Simulation summary

Formula & Space group & System & Theory & Remark & Result & experiment \\
\hline
Cu2SnP2Cl2 & Fmm2, No. 42 & -1.2% [001] uniaxial strain & PBE+D3(BJ) & - & cell volume per atom 20.4 Å3/atom & - \\
L12 TiPd3 & Pm-3m & - & WC & without LO-TO splitting & ω_max(Γ) 228 cm⁻¹ & - \\
Al4PN3 & P-43m, No. 215 & with the lattice vectors of Ga4PN3 & PBE0 & doubtful: the step to a band edge, which was taken from another method's bands, may not hold here & computed E_g^dir 1.373 eV & - \\
Al2PAs & R3m, No. 160 & - & GLLB-SC & - & computed E_g^dir 3.273 eV & - \\
YSbTe4 & P-6m2 & - & PBE & - & a-axis length 4.359 Å; c lattice constant 12.42 Å; density 5.861 g/cc; mean nearest-neighbour distance 3.090 Å; shortest Te–neighbor distance in the first coordination shell 3.051 Å; maximum first-shell Te–neighbour separation r_max 3.129 Å & - \\
Ti2AgAl5 & P2, No. 3 & - & PET-OMat-S (machine-learned potential) & - & cell volume per atom 16.6 Å3/atom & - \\
HfTa2Nb2N5 & I4mm, No. 107 & - & r2SCAN & doubtful: it includes the strain energy of another functional's geometry & enthalpy of formation -1.26 eV per atom & - \\
Zr3GeO8 & Pmmm & - & r2SCAN & - & cell volume per atom 12.1 Å3/atom & Zr3GeO8 (I-42m): volume = 10.91 Å³/atom (diffraction) \\